formula; space group; system; method; remark; result; measured
boron phosphide; P63/mmc; -; rVV10; -; "stiffness matrix element C44 6.08 GPa; Poisson's ratio (Voigt–Reuss–Hill average) 0.230"; BP (F-43m): Poisson's ratio 0.19
Sn3Mg4SiP8; P3m1; -; PET-OMat-S (machine-learned potential); -; stiffness matrix element C44 20.55 GPa; -
CrHI; P63/mmc; -; SevenNet-0 (machine-learned potential); -; "stiffness matrix element C44 13.17 GPa; Poisson's ratio (Voigt–Reuss–Hill average) 0.223; v_L (polycrystal) 3.563 km/s; polycrystalline transverse sound velocity 2.128 km/s; Debye temperature derived from elastic moduli 253.1 K"; -
AuInTe2; P3m1; -; PET-OMat-S (machine-learned potential); -; "stiffness matrix element C44 4.79 GPa; Poisson's ratio (Voigt–Reuss–Hill average) 0.381; v_L (polycrystal) 2.624 km/s; polycrystalline transverse sound velocity 1.152 km/s; Debye temperature derived from elastic moduli 118.6 K"; -
Pd2SrAsGe; I4mm; -; PET-MAD-S 1.6 (machine-learned potential); -; "stiffness matrix element C44 40.20 GPa; Poisson's ratio (Voigt–Reuss–Hill average) 0.319; v_L (polycrystal) 4.080 km/s; polycrystalline transverse sound velocity 2.103 km/s; Debye temperature derived from elastic moduli 259.0 K"; -
CuTa; P4/nmm; -; EAM (force field); doubtful: it relaxed to a cell whose proportions differ from the given one's by over 8%; "stiffness matrix element C44 70.45 GPa; Poisson's ratio (Voigt–Reuss–Hill average) 0.376"; -
AlGa2In3N6; P3m1; -; PET-OMat-S (machine-learned potential); -; stiffness matrix element C44 60.79 GPa; -
ordered ZnCl1.5Br0.5; P3m1; -; PET-MAD-S 1.6+D3(BJ) (machine-learned potential); -; stiffness matrix element C44 6.58 GPa; -
InBiSe2Te; R3m; -; SevenNet-l3i5+D3(BJ) (machine-learned potential); -; "stiffness matrix element C44 19.34 GPa; Poisson's ratio (Voigt–Reuss–Hill average) 0.363"; -
ordered Hg0.375Zn0.625Se; P3m1; -; Stillinger-Weber (force field); -; stiffness matrix element C44 19.02 GPa; -
hcp magnesium; P63/mmc; relaxed from hcp; EAM (force field); -; "stiffness matrix element C44 12.78 GPa; energy relative to the P63/mmc phase -6.15 meV per atom; Poisson's ratio (Voigt–Reuss–Hill average) 0.285; v_L (polycrystal) 5.877 km/s; polycrystalline transverse sound velocity 3.223 km/s; Debye temperature derived from elastic moduli 377.4 K"; C44 16.4 GPa (experimental value quoted from the AIP Handbook), Poisson's ratio 0.3 (acoustic wave velocities), longitudinal speed of sound 5.77 km/s (polycrystal, 295 K), transverse speed of sound 3050 m/s (298 K, annealed), Debye temperature 396 K (calorimetric, low-temperature specific heat)
FeRuBi2O6; R3; -; SevenNet-0 (machine-learned potential); -; "stiffness matrix element C44 30.63 GPa; Poisson's ratio (Voigt–Reuss–Hill average) 0.356; v_L (polycrystal) 3.778 km/s; polycrystalline transverse sound velocity 1.788 km/s; Debye temperature derived from elastic moduli 253.8 K"; -